Calculations on Mo3KSe3 (P63/m) (wavelength: 633, thickness: 10) with r2SCAN+rVV10 yield a color coordinate b* of -4, a CIE 1976 a,b chroma of 4, a solar absorptance of a flat surface of 64 %, a visible light transmission (VLT) at 10 nm film thickness of 37 %, a width of the energy window where the principal components of Re ε differ in sign of 0.44 eV and a difference in reflectivity between polarization directions at a wavelength of 633 nm of 12 points.
Calculations on Ir3Li (Imm2) with DFT (PBEsol) yield an electrical resistivity at 300 K of 14.7 μΩ cm.
Calculations on Ir2CsP2 (I4/mmm) with r2SCAN meta-GGA yield an enthalpy of formation of -0.77 eV atom⁻¹.
With DFT (PBEsol), we obtain for ZnAuCaP2 (P3m1) (wavelength: 633, thickness: 10) a CIE 1976 a,b chroma of 3, a solar absorptance of a flat surface of 58 %, a light transmittance τ_v for a 10-nm-thick layer of 43 % and a width of the energy window where the principal components of Re ε differ in sign of 0.00 eV.
With PBEsol, harmonic, we obtain for Sr2PdC3 (P3m1) a lowest zone-centre optic phonon wavenumber calculated with PBEsol (negative when imaginary) of 32 cm^-1, a PBEsol maximum zone-center phonon frequency without the nonanalytic term of 1497 cm^-1, a lowest cell-doubling zone-boundary phonon frequency from PBEsol (imaginary frequencies given as negative) of 12 cm^-1, a most negative imaginary-mode wavenumber calculated with the PBEsol functional (0 if none) of 0 cm^-1, a highest phonon frequency calculated with PBEsol of 1497 cm^-1 and a ⟨ω_ph⟩ from PBEsol of 477 cm^-1.
With HSE06 hybrid DFT, we obtain for Sr3SiO (R-3c) a mean atomic volume of 25.5 Å³ per atom. When Sr3SiO (Pnma) is measured, the volume is 25.54 Å³/atom (diffraction).
Calculations on ScLu3Sb2 (P-4m2) with DFT (PBEsol) yield a magnetic moment per atom of 0.00 μ_B/atom.
With DFT (PBEsol), we obtain for RuKAs (P4/nmm) a square-wire resistivity ρ (w = 8 nm, T = 300 K) of 45.8 μΩ cm.
With r2SCAN+rVV10, we obtain for Sn2NaS (R-3m) a crystal density of 4.02 g/cm3, an energy relative to the most stable decomposition products of 57 meV/atom, a cohesive energy of 3.38 eV atom⁻¹ and an electronic DOS g(E_F) of 0.02 per eV per atom.
Calculations on Pb2Cs3I2Cl5 (I4/mmm) with r2SCAN+rVV10 yield a mean atomic volume of 39.4 Å³ per atom.
Calculations on ZrTiO4 (Pca21) with r2SCAN meta-GGA yield a highest piezoelectric coupling k² for thickness-longitudinal vibration of 0.6 %, a maximum longitudinal piezoelectric coefficient d_33 of 6.3 pC/N, a highest longitudinal piezoelectric stress constant of 0.97 C/m2, a maximum e31,f of 1.77 C/m2, a maximum piezoelectric voltage constant g_33 of 15.4 mV m/N and a maximum energy harvesting figure of merit e31,f²/ε of 7.8 GPa.
Calculations on PtNbSi (Pnma) with PBEsol, Reuss's bound at 300 K yield a bulk modulus in the Reuss approximation at 300 K calculated with the PBEsol functional of 225.7 GPa.
With r2SCAN meta-GGA, we obtain for ICl3 (iodine trichloride) (P-1) a main component V_zz of the chlorine EFG tensor of 33.73 10²¹ V/m², a field-gradient asymmetry (V_xx − V_yy)/V_zz at the Cl nucleus of 0.15, a ³⁵Cl NQR frequency of 33.45 MHz and a C_Q(³⁵Cl) of 66.64 MHz.
Calculations on PdTl2Se2 (Pbam) with r2SCAN+rVV10, for the best-conducting or the mean polarisation yield a ħω at interband Im ε = 1 (best-conducting or mean polarization) of 0.66 eV.
With r2SCAN meta-GGA, we obtain for CuCa2H6 (I4/mmm) a logarithmic moment ω_log of the Eliashberg spectral function at the r2SCAN level of 57.7 meV, a clean-limit London penetration depth (r2SCAN) of 61 nm, a ξ_clean (r²SCAN) of 47 nm, a relative spread of the superconducting gap Δ_k across the Fermi surface in r2SCAN of 82 % and an electron–phonon coupling constant times mean square phonon energy in r2SCAN of 4185 meV².
Calculations on InS (indium monosulfide) (C2/m) with r2SCAN meta-GGA yield a maximum eigenvalue of the hole effective-mass tensor of 0.82 m_0, a splitting between the top two valence bands at the VBM of 1.39 eV, a smallest vertical gap to the next band up among states near the conduction band edge of 2.06 eV, a minimum VB1–VB2 splitting over states near the VBM of 1.12 eV and an average in-plane hole effective mass (r2SCAN) of 0.40 m_0.
With DD-r2SCANH with spin-orbit coupling, we obtain for LiGe2S (P-3m1) a calculated electronic band gap of 0.56 eV.
With r2SCAN meta-GGA, we obtain for Ca3Ni6RuB2 (R-3m) a width of the energy window where the principal components of Re ε differ in sign of 0.00 eV, a CIE 1976 a,b chroma of 6, a CIELAB L* of 78, a color coordinate a* of 4, a color coordinate b* of 4 and a lowest plasma energy E_p over electric-field directions of 2.57 eV.
With DFT (PBEsol), we obtain for Tl2Ba2CuO6 (I4/mmm) (wavelength: 633, thickness: 200) a color coordinate b* of -3, a CIE 1976 a,b chroma of 4, a solar absorptance of a flat surface of 75 %, a visible light transmission (VLT) at 200 nm film thickness of 4 %, a width of the energy window where the principal components of Re ε differ in sign of 0.71 eV and a difference in reflectivity between polarization directions at a wavelength of 633 nm of 14 points.
Calculations on BaZnF4 (barium zinc fluoride) (I41/a) with r2SCAN meta-GGA yield a crystal density of 4.64 g/cm3, an energy relative to the most stable decomposition products of 47 meV/atom and a cohesive energy of 4.53 eV atom⁻¹.
With r2SCAN+rVV10, we obtain for PdLi2Se2 (Cmc21) a mean atomic volume of 18.3 Å³ per atom.
Calculations on Al5Ni2La (Immm) with r2SCAN meta-GGA yield a crystal density of 4.78 g/cm3, an energy relative to the most stable decomposition products of -33 meV/atom, a cohesive energy of 4.54 eV atom⁻¹ and an electronic DOS g(E_F) of 0.31 per eV per atom.
With r2SCAN+D4, we obtain for Zn3Te2I2 (Pmc21) a mean atomic volume of 32.2 Å³ per atom.
With G0W0 with the Bethe-Salpeter equation (from r2SCAN), we obtain for PdNaPCl6 (P1) a calculated G0W0+BSE optical gap of 2.17 eV, a lowest direct exciton energy (G0W0+BSE) of 2.25 eV and a binding energy E_b of the lowest singlet exciton (G₀W₀ bands) of 2.10 eV.